Calculated properties

Compound, Space group, System, Functional, Remark, Result, experiment
AlB3N2Sb2, Pmm2, -, rev-vdW-DF2, -, density of states N(E) averaged over approximately E_F ± 0.2 eV 0.109 states/eV per atom, -
InNbS2Se2, Pm, -, revTPSS, -, density of states N(E) averaged over approximately E_F ± 0.2 eV 0.256 states/eV per atom, -
ThRu2Ge2, I4/mmm, -, MS2, -, density of states N(E) averaged over approximately E_F ± 0.2 eV 0.452 states/eV per atom, -
FePt2, P-3m1, lattice fixed to that of FeCo2, MS2, -, density of states N(E) averaged over approximately E_F ± 0.2 eV 0.740 states/eV per atom; average band velocity magnitude at E_F 5.658 10⁵ m/s; spin polarization near E_F 6.90 %; largest single-site spin moment (m_max) 2.626 Bohr magnetons, -
ZrNbSi2, Pmmm, at 10 GPa, LDA (VWN), -, density of states N(E) averaged over approximately E_F ± 0.2 eV 0.541 states/eV per atom, -
tantalum disulphide, -, "two-dimensional (2D) nanosheet, under an in-plane biaxial strain of +1.5%", GGA-PBEsol, -, density of states N(E) averaged over approximately E_F ± 0.2 eV 0.751 states/eV per atom; elastic strain energy 6.947 meV/atom; avg. in-plane σ_2D (tension > 0) 2.331 N/m, -
1T-titanium(IV) selenide, -, -, GGA-PBE, -, density of states N(E) averaged over approximately E_F ± 0.2 eV 0.312 states/eV per atom; average band velocity magnitude at E_F 4.168 10⁵ m/s, -
AgPdNi2Si4, Pm, -, GGA-PBEsol, -, density of states N(E) averaged over approximately E_F ± 0.2 eV 0.336 states/eV per atom, -
MoReS2Se2, P3m1, -, r²SCAN, -, density of states N(E) averaged over approximately E_F ± 0.2 eV 0.471 states/eV per atom, -
cubic perovskite monostrontium ruthenate, -, -, GGA-PBEsol, doubtful, density of states N(E) averaged over approximately E_F ± 0.2 eV 0.605 states/eV per atom; largest single-site spin moment (m_max) 0.716 Bohr magnetons, "SrRuO3 (Pnma): ordered moment 1.4 μB (for Ru, at a low temperature, by neutron diffraction, on a powder)"
CeAg2Ga2, I4/mmm, lattice fixed to that of CeIr2Ga2, LDA, doubtful, density of states N(E) averaged over approximately E_F ± 0.2 eV 1.224 states/eV per atom; spin polarization near E_F 39.11 %, -
Lu2AuAlSe5, P3m1, -, RPBE, -, density of states N(E) averaged over approximately E_F ± 0.2 eV 0.153 states/eV per atom, -
HfVCN, R3m, -, r²SCAN, -, density of states N(E) averaged over approximately E_F ± 0.2 eV 0.442 states/eV per atom; average band velocity magnitude at E_F 4.067 10⁵ m/s, -
RuIr, P4/mmm, "biaxially strained by +2.25% in the (001) plane, cell otherwise fixed", GGA-PBEsol, -, density of states N(E) averaged over approximately E_F ± 0.2 eV 0.972 states/eV per atom; average band velocity magnitude at E_F 6.537 10⁵ m/s; elastic strain energy 34.41 meV/atom; direction-averaged in-plane stress σ_ip (positive for tension) 17.10 GPa, -
CoNi3Ge4, Pm, (001) plane strained biaxially by -2.4%, GGA-PBE, -, density of states N(E) averaged over approximately E_F ± 0.2 eV 0.323 states/eV per atom, -
NbV2Si6, C222, -, GGA-PBE, -, density of states N(E) averaged over approximately E_F ± 0.2 eV 0.518 states/eV per atom, -